## AgLaNb2O7 (I-4m2, No. 119), under 7.5 GPa
B3LYP results
calculated smallest direct gap: 2.161 eV

## Rb2PtI6 (Fm-3m), +1.5% biaxial strain in the (001) plane
HSE results
calculated smallest direct gap: 1.218 eV
lab value: unstrained Rb2PtI6 (Fm-3m): band gap = 1.33 eV (powder)

## Cd2MgSe3 (P21, No. 4), +0.5% [010] uniaxial strain
r²SCAN results
calculated smallest direct gap: 1.739 eV

## AsGe2SbTe5 (P3m1, No. 156), under biaxial strain of +1.6% in the (0001) plane
HSE06@PBE results
remark: doubtful: the step to a band edge, which was taken from another method's bands, may not hold here
calculated smallest direct gap: 0.478 eV